Simulation summary

Task: estimate the PET-OMat-S (machine-learned potential) result for a neutral Ga vacancy (next to 2 As and 2 P) in Ga4P3As [P2221] (32-atom cell, from the pure elements).
Answer: E_f 3.50 eV

Q: What does rVV10 give for Co1 Ni3 Rh12 [P4/mmm]?
A: The density of states within about 0.4 eV of the Fermi energy is 1.450 states/eV per atom, the spin polarisation near the Fermi level is -4.95 % and the maximum site-projected spin moment is 1.816 μ_B.

Task: estimate the GGA-PBEsol result for a bromine-on-chlorine substitution (BrCl) in As2 Ba4 Cl1 I1 [P2/m] (1 in 4).
Answer: substitution energy E_sub 0.16 eV

Q: What does GGA-PBEsol give for the (11-20) surface of GdCuO2 [R-3m] (5.4 Å film)?
A: The electron affinity is 2.17 eV.

Q: What does r2SCAN+rVV10 give for a neutral Se vacancy in LiCuIn2Se4 [I-42m] (32-atom cell)?
A: The calculated maximum gap around the Fermi energy is 0.329 eV and the calculated energy separation between the highest filled and lowest empty states is 0.329 eV.
As measured, undoped LiCuIn2Se4 (alloy, I-42d) has a band gap of 1.5 eV.

Q: What does GGA-PBEsol give for neutral hydrogen at an interstitial site (H_i) in Nb3 W5 [Im-3m] (32-atom cell, Nb-rich)?
A: The E_f is 0.05 eV.

Q: What does r2SCAN+rVV10 give for a sulfur-on-oxygen substitution (SO) in ruthenium oxide [Pa-3] (1 in 32)?
A: The density of states within about 0.4 eV of the Fermi energy is 0.513 states/eV per atom.

Q: What does r2SCAN+rVV10 give for the (010) surface of Sc2WBiO8 [Cmmm] (3.4 Å film)?
A: The calculated band gap is 0.00 eV.